DFT results

rhombohedral CsGeCl₃ (R3m, rhombohedral), geometry optimized at the r²SCAN+rVV10 level by B3LYP (remark: it relaxed far from the starting structure) => calculated electronic band gap 3.0 eV
chromite (FeCr₂O₄) by optB86b-vdW => atomic volume 10 Å³ per atom [experiment: volume 10.50 Å³/atom (diffraction)]
hydroxyl topaz (Al₂SiO₄(OH)₂) (Pnma, orthorhombic) by vdW-DF-cx => formation enthalpy -2.5 eV per atom
defect stannite HgIn₂Te₄, geometry optimized at the r²SCAN+rVV10 level by AFQMC, under hydrostatic pressure (remark: in a supercell of 7 atoms, carried to the infinite crystal by the RPA) => incompressibility 32 GPa [experiment: bulk modulus 29.9 GPa (defect stannite, single crystal, 77 K, ultrasonic)]
Ba2GdInSe5 (Cmc21) by PBE0 => cell length a 4.295 Å, unit-cell parameter b 19.076 Å, c 13.430 Å [experiment: a = 4.269, b = 18.79, c = 13.269 Å (153 K, diffraction, on the paper's own axes)]
cubic Hf3N4 (I-43d) by r2SCAN, at 300 K with vibrations => atomic volume 11 Å³ per atom [experiment: volume 10.75 Å³/atom (diffraction)]
CsInTe2 (C2/c) by HSE => calculated electronic band gap 2.2 eV [experiment: CsInTe2 (I4/mcm): band gap 2.16 eV]
Re₃B (Cmcm, orthorhombic) by vdW-DF-cx => cell length a 2.888 Å, unit-cell parameter b 9.353 Å, c 7.281 Å [experiment: a = 2.89, b = 9.313, c = 7.258 Å (diffraction, on the paper's own axes)]
Si2ON2 (Cmc21) by optB88-vdW => formation enthalpy -1.7 eV per atom [experiment: formation enthalpy -1.84 eV/atom (sinoite, 298.15 K)]
green phase BaHo₂CuO₅ by GGA-PBE => formation enthalpy -2.7 eV per atom
NbAu₂ (P6/mmm, hexagonal) by r²SCAN => cell length a 4.662 Å, c 2.743 Å [experiment: a = 4.61, c = 2.72 Å (diffraction)]
Ni by r2SCAN+D3 => compressional wave velocity v_p 6.36 km/s, speed of sound (shear) 3.48 km/s, Debye temperature T_D 524 K [experiment: longitudinal speed of sound 6040 m/s (298 K), transverse speed of sound 2990 m/s, Debye temperature 440 K (calorimetric, low-temperature limit)]